Calculated properties

Within DFT (PBE), Zr2CN (space group P4/mmm) (on the lattice of Ti2CN) is found to have a D(E) averaged from about 0.2 eV below to about 0.2 eV above E_F of 0.219 states/eV per atom and a Fermi velocity averaged over the Fermi surface of 8.405 10⁵ m/s.
lutetium yttrium aluminum oxide (LuYAl₂O₆) (space group Imm2) was studied in DFT (PBEsol), where its cell volume per atom equals 10.0 Å³/atom.
Within DFT (PBEsol), zirconium nitride fluoride (space group F4̄3m) is found to have a cell volume per atom of 11.4 Å³/atom.
Within DFT (PBEsol), strontium titanium tin oxide (Sr₂TiSnO₆) (space group I4/m) (+0.8% [100] uniaxial strain) is found to have a lattice parameter c of 8.003 Å, a D_calc of 5.807 g cm⁻³, an average distance from each atom to its closest neighbor of 2.090 Å, a distance from titanium to the closest atom in its first coordination shell of 1.951 Å, a longest Ti–X distance (X = first-shell neighbor) of 1.958 Å and a mean transverse strain ε_trans of -0.197 %.
An ultrathin sheet of As₄Se₃S₃ (uniaxial strain of +2% parallel to the shortest primitive vector, no Poisson relaxation) was studied in DFT (PBE), where its average distance from each atom to its closest neighbor equals 2.333 Å, its vertical height h between the lowest and highest atoms equals 2.742 Å, its distance from arsenic to the closest atom in its first coordination shell equals 2.280 Å and its longest As–X distance (X = first-shell neighbor) equals 2.453 Å.
Within DFT (PBEsol), tin strontium hafnium oxide (SnSrHf₂O₆) (space group Pmm2) is found to have a calculated smallest valence-to-conduction band gap at the same k-point of 3.084 eV.
zinc-blende SnGe was studied in DFT (PBE), where its G_Hill equals 29.18 GPa, its Hill-averaged Young's modulus equals 71.79 GPa, its elastic modulus C11 equals 73.05 GPa, its elastic modulus C12 equals 29.98 GPa and its elastic modulus C44 equals 35.77 GPa.
Within DFT (PBEsol), LiMg2Mn3O8 (space group R3m) is found to have a magnetization M of 0.57 μB/atom.
C14 Co₂Ta was studied in PET-OMat-S (machine-learned potential), where its E_form equals -0.22 eV atom⁻¹.
Within HSE06@PBE, B2 caesium chloride (under an applied pressure of 2 GPa) is found to have a calculated band gap of 6.51 eV. Measurements on CsCl (CsCl type, Pm-3m) at ambient pressure find a band gap of 8.3 eV (mostly low-temperature values).
tantalum monophosphide (space group P6̄m2) was studied in PET-OMAD-S (machine-learned potential) (remark: without LO-TO splitting), where its maximum zone-center phonon frequency (no LO-TO splitting) equals 371 cm-1. Experiment gives TaP (non-centrosymmetric body-centred tetragonal (NbAs type), I41md) a highest zone-centre phonon of 410.9 cm⁻¹ (single crystal, 300 K, polarized micro-Raman).
Within DFT-LDA, Sr₂AsF (space group P4/mmm) (biaxially strained by -2% in the (001) plane) is found to have a cell volume per atom of 23.8 Å³/atom.
Zr3Si3N8 (space group R3) was studied in rev-vdW-DF2, where its reciprocal of the direction-averaged inverse hole effective mass equals 1.751 m_e.
Within DFT (PBEsol), gold copper iodide (AuCu₅I₆) (space group P3m1) (biaxially strained by +1% in the (112̄0) plane) is found to have a calculated band gap of 0.72 eV.
Ti₂Hf₂CN₃ (space group Pmm2) (+5.4% shear deformation between [010] and [001]) was studied in MACE-MPA-0 (machine-learned potential), where its energy difference ΔE with respect to the unstrained lattice equals 14.13 meV/atom and its shear stress equals 7.764 GPa.
dirubidium trisulfide (space group Cmc2₁) (biaxially strained by +0.5% in the (100) plane) was studied in PET-OMat-S (machine-learned potential), where its cell volume per atom equals 32.3 Å³/atom. When unstrained Rb2S3 (Cmc21) is measured, the volume is 30.28 Å³/atom (diffraction).